Computed values

Calculations on VNbCu2O6 in No. 146 (under uniaxial strain of -1.5% in the [0001] direction) with DFT (r2SCAN) yield a mean atomic volume of 10.5 A^3/atom. With DFT (PBEsol), we obtain for CoTiGe in No. 189 (at a pressure of 2.5 GPa) a mean atomic volume of 13.1 A^3/atom. With TM, we obtain for ordered Zr0.5Ti0.5Ir3 in No. 225 (under uniaxial strain of -1.6% in the [001] direction) a mean atomic volume of 14.7 A^3/atom. With OFR2, we obtain for Cu3Pt2Ir in No. 47 a mean atomic volume of 13.3 A^3/atom. With r2SCAN+SOC, we obtain for VHf2Ge2 in No. 127 a mean atomic volume of 17.1 A^3/atom. Calculations on PbO in No. 225 with DFT (r2SCAN) yield a mean atomic volume of 17.8 A^3/atom. Experiment gives PbO (P4/nmm) a volume of 19.83 Å³/atom (295 K, diffraction). Calculations on Ag4Ni5 in No. 87 with DFT (PBEsol) yield a mean atomic volume of 13.4 A^3/atom. With DFT (PBEsol), we obtain for Mn5Si3 in No. 193 (biaxial ε_∥ = +1%, (0001) plane) a mean atomic volume of 11.0 A^3/atom. Experimentally, unstrained Mn5Si3 (P63/mcm) has a volume of 12.38 Å³/atom (diffraction). Calculations on Al4InN2P3 in No. 160 (biaxial ε_∥ = -1%, (0001) plane) with DFT (PBEsol) yield a mean atomic volume of 16.9 A^3/atom. Calculations on Ge3SeTe2 in No. 156 with DFT-LDA yield a mean atomic volume of 23.9 A^3/atom. Calculations on Sc2SiSe in No. 166 with hybrid DFT (HSE06) yield a mean atomic volume of 20.6 A^3/atom. With PET-MAD-S 1.6+D3(BJ) (machine-learned potential), we obtain for C6Al2Cl10N2S4 in No. 2 a mean atomic volume of 21.8 A^3/atom. Experiment gives it a volume of 22.63 Å³/atom (293 K, diffraction). With DFT (PBEsol), we obtain for Al2BN2As in No. 156 a mean atomic volume of 12.0 A^3/atom. Calculations on Pb3CdZr5 in No. 193 (biaxial ε_∥ = -0.5%, (0001) plane) with DFT (PBEsol) yield a mean atomic volume of 21.8 A^3/atom. Calculations on Zn6S4SeTe in No. 156 with PET-OMat-S (machine-learned potential) yield a mean atomic volume of 22.2 A^3/atom. With DFT (PBEsol), we obtain for Ga4BP4Sb in No. 160 a mean atomic volume of 19.8 A^3/atom. With r2SCAN+D3(BJ), we obtain for Pt4YCa3 in No. 139 a mean atomic volume of 20.4 A^3/atom. With r2SCAN+SOC, we obtain for Co2Ag2In3Sb3 in No. 156 (at a pressure of 8 GPa) a mean atomic volume of 19.5 A^3/atom. Calculations on Au4TiMg in No. 65 with SevenNet-0 (machine-learned potential) yield a mean atomic volume of 17.7 A^3/atom. With DFT (PBEsol), we obtain for ScAg2GaS4 in P1 a mean atomic volume of 22.0 A^3/atom. With hybrid DFT (HSE06), we obtain for CsBH2F2 in No. 1 a mean atomic volume of 18.2 A^3/atom. Calculations on La2Pt4InSi3 in P-4m2 with DFT (r2SCAN) yield a mean atomic volume of 19.3 A^3/atom. With WC, we obtain for Ge6Se5Te in C2/m (at 2 GPa) a mean atomic volume of 22.5 A^3/atom. With DFT (PBEsol), we obtain for Sn5Ba3 in No. 63 (biaxial ε_∥ = +1%, (001) plane) a mean atomic volume of 34.2 A^3/atom. As measured, unstrained Sn5Ba3 (Cmcm) has a volume of 34.51 Å³/atom (diffraction). With DFT-LDA, we obtain for AlInCoRh in No. 216 a mean atomic volume of 13.6 A^3/atom. With PET-MAD-S 1.6 (machine-learned potential), we obtain for CdSiH6 in No. 148 a mean atomic volume of 10.3 A^3/atom. With r2SCAN+SOC, we obtain for PbZnAg2Ba in No. 44 a mean atomic volume of 25.7 A^3/atom. Calculations on C8H8O2Se2 in No. 2 with r2SCAN+D3(BJ) yield a mean atomic volume of 10.7 A^3/atom. Calculations on Mo2WTaC4 in No. 156 (at a pressure of 4.5 GPa) with DFT (r2SCAN) yield a mean atomic volume of 10.5 A^3/atom. Calculations on chalcopyrite AgAlSe2 in I-42d with AM05 yield a mean atomic volume of 24.3 A^3/atom. Experiment gives it a volume of 23.83 Å³/atom (diffraction). With GFN1-xTB (tight binding), we obtain for Pb5Se5Te in No. 12 a mean atomic volume of 27.6 A^3/atom. Calculations on CdPbSn2Se4 in No. 65 with DFT (PBEsol) yield a mean atomic volume of 25.7 A^3/atom.